DFT results

Formula, Space group, Method, Result, observed
perovskite YTiO3, Pnma, r²SCAN+U, volume 11.6 A^3/atom, "volume = 11.47 Å³/atom (127 K, diffraction)"
CaAgSb, Pnma, "r²SCAN, at 300 K with vibrations", phonon-corrected volume V at room temperature from the r2SCAN meta-GGA 25.44 A^3/atom, volume = 24.75 Å³/atom (diffraction)
V2RuIr, I4/mmm, PBE, volume 13.8 A^3/atom, -
Cu2ZnSiTe4, Pm, r²SCAN+rVV10, volume 26.3 A^3/atom, -